First-principles data

Crystal	Symmetry	Case	experiment	Functional	Remark	Calculated bandgap [eV]
PtSnSe3	C2/m	[100], [010] shear strain component = +3.6%	-	HSE06	-	1.57
L1₀-ordered AuAg	-	-	-	PBEsol+SOC	-	0.00
Ga6S2OSe6	Imm2	-	-	GW (G0W0 from r2SCAN)	-	3.09
CsVBr6	F-43m	-	-	HSE06	-	1.37
C2N2Te3	Pnma	-	-	HSE06+D3(BJ)	-	2.32
RbFeGaF6	P312	[0001], [1-100] shear strain component = +1.2%	-	mTASK	doubtful: the cells may differ in a second way, such as a distortion that only some of them made, so their differences needn't come from the stated change	2.19
Mg2TiO4	P4122	-	-	HSE06	-	5.29
Mo3WO12	Cm	under biaxial strain of +1% in the (001) plane	-	GW (G0W0 from HSE06)	-	3.71
FeIn	P6/mmm	spins up-up-down	-	WC	-	0.00
TaNb3W2Mo6	Immm	external pressure of 12 GPa	-	PBEsol	-	0.00
LaNiSb	P63/mmc	under biaxial strain of +3.6% in the (10-10) plane	-	HSE06	-	0.00
Ru2NiCuAl2	P4mm	ε_[100] = -0.5%, uniaxial	-	PBEsol	-	0.00
D022 VAl3	I4/mmm	[100], [001] shear strain component = +2.4%	-	HSEsol	-	0.00
LiO	P63/mmc	initial structure: wurtzite	-	LDA	-	0.00
RhAuCd2In2	P4/mmm	-	-	HSE12s	-	0.00
Ba2Al2O5	Immm	-	-	HSE06	-	3.86
CaNiO3	Pm-3m	-	-	AM05+U	-	0.00
SrCdTi2N4	P4mm	-	-	HSE06	-	1.27
As2Sb2S3Te3	P2/m	-	-	BEEF-vdW	-	0.00
Cd2GeO4	I4/mmm	-	Cd2GeO4 (amorphous): optical gap 3.4 eV	HSE06	-	2.31
Pb2CdS2Se	Imm2	[001], [100] shear strain component = +1.5%	-	HSE06	-	1.03
Sn2TiO4	P42/mbc	-	band gap 1.5 eV (powder, surface photovoltage spectroscopy)	PBE0	-	2.69
NbIrGa5	P4/mmm	-	-	HSE12s	-	0.00
ilmenite-type LiNbO3	R-3	+5.4% shear strain between [1-100] and [0001]	unstrained LiNbO3 (R3c): band gap 4.0 eV (approximate)	PBEsol	-	3.93